DFT results

formula, symmetry, case, measured, theory, remark, result
cubic HfTa, Pm-3m, (001) in-plane biaxial strain of -1.5%, -, HSEsol, doubtful, E(ε) − E(0) -3.784 meV/atom
monoclinic BaLiBiTe₃, P2₁/m, -, -, HSE06 hybrid DFT, -, theoretical lowest direct bandgap 1.783 eV
Zr8V, I4/mmm, -3% biaxial strain in the (001) plane, -, DFT (PBEsol), -, mean density of states in a window of roughly ±0.2 eV centred on EF 1.660 states/eV per atom; average in-plane stress (σxx + σyy)/2 (tensile > 0) -0.239 GPa
Ti3TaTl2C2, P3m1, at 3 GPa, -, DFT (PBEsol), -, mean density of states in a window of roughly ±0.2 eV centred on EF 0.364 states/eV per atom
PtTe2O8, C2/m, -, -, r2SCAN+rVV10, -, hole eff. mass (directional harmonic avg.) 3.486 mₑ
cubic NbCu₇, Fm-3m, (001) in-plane biaxial strain of +1.6%, -, DFT (PBEsol), doubtful, mean density of states in a window of roughly ±0.2 eV centred on EF 0.672 states/eV per atom; maximum atom-resolved spin moment 0.847 μ_B
fluorite titanium dioxide, -, -, "TiO2 (anatase, I41/amd): smallest direct gap = 3.5 eV", r2SCAN+SOC, -, theoretical lowest direct bandgap 2.228 eV
SiO2, P21/c, -, "SiO2 (P42/mnm): optical gap = 8.75 eV (single crystal, 290 K, optical absorption threshold)", DD-PBE0, -, theoretical lowest direct bandgap 9.991 eV
rhombohedral GeAs₂Te₄, R-3m, uniaxial strain ∥ [11-20]: +1%, -, r2SCAN+rVV10, -, E(ε) − E(0) 0.668 meV/atom; axial stress under uniaxial loading (tensile positive) 0.775 GPa
rhombohedral In₄Al₃Sb₂As₅, R3m, -, -, PET-MAD-S 1.6 (machine-learned potential), without LO-TO splitting, maximum zone-center phonon frequency (no LO-TO splitting) 369 cm-1
tetragonal Ta₂Ni, I4/mmm, -, "Ta2Ni (C16, I4/mcm): band gap = 0 eV (a metal, no gap)", HSE06 hybrid DFT, -, theoretical energy gap 0.00 eV
orthorhombic RuNiCu, Imm2, -, -, PET-OMAD-S (machine-learned potential), -, volume per atom 11.8 Å³ per atom